Calculated properties

We ran PBE0 on tetragonal calcium tungstate (remark: the highest of several in any direction) and found that its ω_LO(Γ) is 922 cm⁻¹. We ran LDA on wurtzite ZnS (P63mc) and found that its stiffness matrix element C33 is 164 GPa, its stiffness matrix element C44 is 30.6 GPa and its stiffness matrix element C66 is 36.1 GPa. Measurements on it find a C33 of 140 GPa (single crystal, ultrasonic), a C44 of 28.6 GPa and a C66 of 32.4 GPa. We ran rVV10 on 1T-titanium disulfide and found that its E_form is -1.35 eV per atom. In the lab, it shows a formation enthalpy of -407.1 kJ/mol (hexagonal, 298 K). We ran r²SCAN0 on alpha-lithium oxide and found that its E_form is -2.01 eV per atom. Measurements on it find a formation enthalpy of -597.9 kJ/mol (cubic, 298.15 K). When chalcopyrite CdSnAs2 (I-42d) (on the r2SCAN+rVV10 structure) is calculated with HSE06, the computed E_g is 0.26 eV. As measured, CdSnAs2 (I-42d) has a band gap of 0.26 eV. When hexagonal holmium manganite (P6_3cm) is calculated with LAK, the modulus of elasticity in shear (isotropic) is 78.6 GPa, the Young's modulus of a randomly oriented polycrystal is 204 GPa, the orientation-averaged Poisson's ratio is 0.297, the stiffness matrix element C11 is 233 GPa, the stiffness matrix element C12 is 112 GPa and the stiffness matrix element C13 is 128 GPa. We ran B3LYP on PbAlO(BO3) (Pnma) and found that its volume is 12.1 Å³ per atom. As measured, it has a volume of 11.33 Å³/atom (diffraction). We ran vdW-DF-cx on brownmillerite Co2Sr2O5 (Ima2) and found that its net spin moment is 0.13 μB per atom. We ran PBE0 on molybdenum antimonide (Mo3Sb7) (Im-3m) and found that its volume is 21.7 Å³ per atom. When skutterudite cobalt triarsenide is calculated with r²SCAN, the modulus of elasticity in shear (isotropic) is 96.9 GPa, the orientation-averaged Poisson's ratio is 0.195, the stiffness matrix element C11 is 273 GPa, the stiffness matrix element C12 is 53.0 GPa, the stiffness matrix element C13 is 53.0 GPa and the stiffness matrix element C33 is 273 GPa. When zinc tungstate (ZnWO4) (P2/c) is calculated with optB88-vdW, the E_form is -2.18 eV per atom. In the lab, it shows a formation enthalpy of -293 kcal/mol, or -2.12 eV/atom (298 K). When cadmium arsenide (Cd3As2) (I4_1/acd) is calculated with revPBE, the E_form is -0.10 eV per atom. In the lab, it shows a formation enthalpy of -41.84 kJ/mol (tetragonal, 298 K). When zinc-blende ZnSe is calculated with HSE06, the cell length a is 5.705 angstrom. Experiment gives it a = 5.67 Å (zincblende, 300 K). When ErAG (erbium aluminum garnet) is calculated with BEEF-vdW (remark: 4f levels left out), the computed E_g is 4.90 eV. We ran r²SCAN-L on CrB-type NiPr and found that its E_form is -0.28 eV per atom. As measured, it has a formation enthalpy of -56.2 kJ/mol, or -0.291 eV/atom (CrB type). When RbCoF3 (Pm-3m) is calculated with r²SCAN+rVV10 (remark: in its own antiferromagnetic order), the net spin moment is 0.00 μB per atom.